Calculated properties

GaAl3N4 in No. 31
functional: HSE06
calculated least direct gap: 4.96 eV
experiment: Al0.75Ga0.25N (alloy, wurtzite, P63mc): band gap = 5.25 eV (film, 300 K, deep-UV photoluminescence)

VO(PO4) in P4/n
functional: r²SCAN+rVV10
lattice thermal conductivity in its best direction at 300 K by the Boltzmann equation in r2SCAN: 13.38 W/(m K)